Simulation summary

## β-Sn (space group I4<sub>1</sub>/amd, tetragonal)
PBE+D3(BJ) results
average volume per atom: 27 Å3/atom
measured: volume = 27.06 Å³/atom (298 K, diffraction)

## Na3OCl (space group Pm-3m), +1% biaxial strain in the (001) plane
r2SCAN meta-GGA results
average volume per atom: 18 Å3/atom
measured: unstrained Na3OCl (Pm-3m): volume = 18.18 Å³/atom (diffraction)

## Ga (space group Cmce, orthorhombic), under uniaxial strain of -0.5% in the [100] direction
r2SCAN meta-GGA results
average volume per atom: 19 Å3/atom
measured: unstrained Ga (Cmce): volume = 19.47 Å³/atom (diffraction)

## Zn3CdSe4 (space group P-43m)
GGA-PBEsol results
average volume per atom: 24 Å3/atom

## rock-salt CaSe (space group Fm-3m)
PET-OMAD-S (machine-learned potential) results
average volume per atom: 25 Å3/atom

## rock-salt GeS (space group Fm-3m, cubic)
PET-OMat-S (machine-learned potential) results
average volume per atom: 20 Å3/atom
measured: GeS (Pnma): volume = 20.48 Å³/atom (diffraction)

## BN (space group F-43m, cubic), at a pressure of 4 GPa
PET-OMat-S (machine-learned potential) results
average volume per atom: 6 Å3/atom
measured: BN (F-43m) at ambient pressure: volume = 5.91 Å³/atom (diffraction)

## tetragonal BaO2 (space group I4/mmm), -2.4% biaxial strain in the (001) plane
vdW-DF2 results
average volume per atom: 18 Å3/atom
measured: unstrained BaO2 (I4/mmm): volume = 16.33 Å³/atom (diffraction)